Calculated properties

Compound, Symmetry, Case, expt., Method, Remark, Calculated VBM–CBM gap [eV]
In3PAs2, Imm2, -, "In3PAs2 (alloy, F-43m): band gap 0.7 eV (0 K, transmission edge and photoluminescence)", HSE06, -, 0.69
LaSc5Al4, P4/mmm, -, -, r2SCAN, -, 0.00
UNi2In, Fm-3m, -, "band gap 0 eV (MnCu2Al type, a metal, no gap)", PBEsol, -, 0.00
(100) CdO surface, I4/m, film thickness 9.0 Å, bulk CdO (Fm-3m): optical gap 2.5 eV, PBEsol+D3(BJ), -, 0.20
Y2Ni2Cu3, C2/m, -, -, r2SCAN, -, 0.00
Ba2CuP2O8, C2/m, -, -, PBEsol+DMFT, not the ground state, 3.79
InSnTe, R-3m, -, -, HSE06+D3(BJ), -, 0.28
(010) Sc6Te3SeS2 surface, C2/m, film thickness 11.6 Å, -, HSE06, -, 0.00